{"compound": "willemite-type Zn2GeO4", "system": "uniaxial strain ε = -1% along [0001]", "measured": "unstrained Zn2GeO4 (R-3): volume = 13.41 Å³/atom (diffraction)", "method": "rigid-ion Morse (force field)", "average volume per atom [Å^3/atom]": 13.2}